First-principles data

Crystal, Symmetry, System, Functional, Remark, Result, lab value
monoclinic lanthanum tantalate, P2/c, "(010) facet, film thickness 11.3 Å", PBE0@PBE, -, E_vac − E_VBM 8.28 eV, -
delafossite LaCuO2, R-3m, "(11-20) surface, 9.6 Å film", GGA-PBEsol, -, EA 1.55 eV, -
tetragonal ordered Ca₂Si₀.₅Ge₀.₅, P4/mmm, "(101) facet, film thickness 12.3 Å", GGA-PBEsol, -, theoretical energy gap 0.64 eV, -
δ′-niobium mononitride, -, "(112̄0) facet, film thickness 6.0 Å", r2SCAN+D3(BJ), -, density of states within about 0.2 eV of the Fermi energy 0.552 states/eV per atom, -
trigonal Hf1 Nb2, P3̄m1, -, GGA-PBEsol, -, E_form 0.08 eV per atom, -
Pb2SnSSe2, P3m1, -, PET-MAD-S 1.6 (machine-learned potential), doubtful: the cell is unstable against strain in DFT, elastic constant C44 37.57 GPa; isotropic Poisson ratio (VRH) 0.295; polycrystalline longitudinal sound velocity 3.376 km s⁻¹; transverse elastic wave velocity in the polycrystal 1.819 km s⁻¹; Debye temperature from elastic constants 199.2 K, -
gallium(III) nitride, -, "(101̄0) facet, film thickness 11.0 Å", GGA-PBE, -, EA 3.98 eV, "electron affinity = 4.06 eV ((10-10) face, scanning tunnelling spectroscopy in vacuum)"
monoclinic Li3 P1 S3 Se1, Cm, "bromine at the selenium position (BrSe), substituted fraction x = 1/8", PBEsol+D3, -, total spin moment per cell 1 Bohr magnetons; max. atomic spin moment ms 0.385 Bohr magnetons, -
V2O2ClBr, Pmm2, "sheet, 2 layers", PBE+D3(BJ), -, net magnetic moment μ 0.67 μ_B/atom, -
cubic ordered Na₂Mo₀.₅W₀.₅O₄, F4̄3m, -, r²SCAN, doubtful, conduction-band effective mass 7.67 m₀, -
trigonal Mo1 S1 Se3 Ta1, P3m1, "neutral vacancy on the selenium sublattice (VSe) (site 2 of 3), vs. pure elements, 24 atoms/cell", PBE+D3(BJ), -, E_form 3.39 eV, -
wurtzite MgO, P63mc, "(10-10) surface, 8.6 Å film", HSE, -, theoretical lowest direct bandgap 4.471 eV, "bulk MgO (rocksalt, Fm-3m): band gap = 7.77 eV (300 K)"
trigonal In6 N5 P1, P3m1, -, GFN1-xTB (tight binding), -, elastic constant C44 18.59 GPa, -
monoclinic ordered Hf₀.₆₂₅Zr₀.₃₇₅Si, C2, -, PW91, -, theoretical energy gap 0.00 eV, -
rhombohedral C1 O1 Sc2, R3̄m, "neutral vacancy on the scandium sublattice (VSc), 28-site supercell", r²SCAN, -, average outward breathing displacement of the defect's nearest neighbours 0.143 angstrom; maximum change in position of a host atom 0.200 angstrom, -
monoclinic ordered Mg₀.₂Zn₀.₈O, Cm, "neutral vacancy on the zinc sublattice (VZn) (site 3 of 4), 30-site supercell", DFT-LDA, "doubtful: the moment doesn't fit the electron count, so bands are partly filled on this k-mesh", total spin moment per cell 1.845 Bohr magnetons; max. atomic spin moment ms 0.210 Bohr magnetons, -
rhombohedral Ba1 O2 Zr1, R3m, "(112̄0) facet, film thickness 5.6 Å", GGA-PBE, -, EA 2.04 eV, -
orthorhombic Cd1 In1 Ni2 Zr1, Cmmm, -, DFT-LDA, -, density of states within about 0.4 eV of the Fermi energy 0.616 states/eV per atom, -
hexagonal ordered InSe₀.₅S₀.₅, P6₃mc, "atomically thin sheet, 1-layer", r2SCAN+D3(BJ), doubtful: it includes the strain energy of another functional's geometry, E_form -0.66 eV per atom, -
monoclinic ordered Sn₀.₅Ge₀.₅Se₂, P2/m, "atomically thin sheet, 2L", PBE+D3(BJ), -, EA 5.87 eV, -
hexagonal Hf1 N2 Ta1, P6̄m2, "(112̄0) facet, film thickness 6.1 Å", vdW-DF2, doubtful: it includes the strain energy of another functional's geometry, γ_surf 1.99 J/m^2, -
orthorhombic ordered Sc₀.₈In₀.₂N, Immm, "(010) facet, film thickness 4.5 Å", GGA-PBEsol, -, theoretical lowest direct bandgap 1.009 eV, -
trigonal ordered WSe₁.₅Te₀.₅, P3m1, "molybdenum at the tungsten position (MoW) (next to 6 Se), substituted fraction x = 1/8", rev-vdW-DF2, -, unit cell dimension a 3.360 angstrom; c lattice constant 13.35 angstrom; mean dopant–neighbour distance over the 6 closest atoms 2.557 angstrom; relative change in volume per atom 0.097 %, -
trigonal C3 Nb1 Si2, P3m1, -, TPSS, -, density of states within about 0.4 eV of the Fermi energy 0.353 states/eV per atom, -